First-principles data

[r2SCAN] ZrSeTe (P3m1), sheet, 1L: electron work function = 4.91 eV
[BLYP] (112̄0)-oriented germanium(II) sulfide surface (R3m), d_slab = 5.6 Å: electron affinity = 3.76 eV [lab value: GeS (Pnma): electron affinity 4.11 eV (photoemission ionisation energy minus band gap)]
[rVV10] 2H-stannic sulfide (P3̄m1), sheet, 4 layers thick: electron affinity = 5.54 eV [lab value: SnS2 (P-3m1): electron affinity 4.16 eV (single crystal, 300 K, slight surface contamination, possible band bending, XPS and IPES)]
[HSE06] SnPtTe₄, (110) film, slab thickness ca. 11 Å, Miller indices {100} in the underlying cubic lattice, Zr substitution at the outermost Pt positions: calculated minimum vertical band gap = 0.466 eV
[PET-MAD-S 1.6 (machine-learned potential)] ordered RuP₀.₅As₀.₅ (Pmn2₁): formation energy = -0.45 eV per atom
[PBEsol] MnCoAs (Pmm2): DOS near EF (about ±0.2 eV) = 0.637 states/eV per atom, spin polarization P close to the Fermi level = -48.25 %, maximum site-projected spin moment = 2.699 μ_B
[LDA] RhNiAs (P4/nmm), neutral arsenic-site vacancy, 24-site supercell (remark: doubtful): DOS near EF (about ±0.4 eV) = 0.660 states/eV per atom
[r2SCAN] GaBAl₄N₆ (Cm) (remark: doubtful: it includes the strain energy of another functional's geometry): formation energy = -1.29 eV per atom
[PET-MAD-S 1.6 (machine-learned potential)] HfZr2CN2 (Cmcm): compression modulus = 206 GPa
[r2SCAN] Zn3Ge (I4/mmm): DOS near EF (about ±0.2 eV) = 0.305 states/eV per atom, ⟨vF⟩ = 13.39 10⁵ m/s
[PBEsol] KNi₂Se₂ (I4/mmm), substitutional sodium impurity at the potassium site, substitution level 1/5: a = 3.857 Å, lattice constant c = 12.66 Å, mean distance between the dopant and its 20 nearest neighbours = 3.566 Å, ΔV_atom/V_atom = -1.520 %
[PBE+D3(BJ)] RbBe₂BO₃F₂ (R32), neutral boron-site vacancy, 36-site supercell: net magnetic moment of the simulation cell (spin only) = 3 μ_B, maximum site-projected spin moment = 0.514 μ_B
[PBE] (112̄0)-oriented ordered AlAs₀.₅Sb₀.₅ surface (R3m), d_slab = 6.3 Å: valence band maximum below the vacuum level = 5.04 eV
[PBE] Ba3Al3SiGe2 (R32): DOS near EF (about ±0.4 eV) = 0.524 states/eV per atom
[PET-OMat-S (machine-learned potential)] NaZnAs (P4/nmm), neutral sodium on the arsenic site, 24-atom supercell at +2.25% equibiaxial strain parallel to (001), pure elements as reservoirs: formation enthalpy = 2.66 eV
[LDA] calcium difluoride, (010) film, approx. thickness 8 Å, Br instead of the outermost F: calculated minimum vertical band gap = 2.094 eV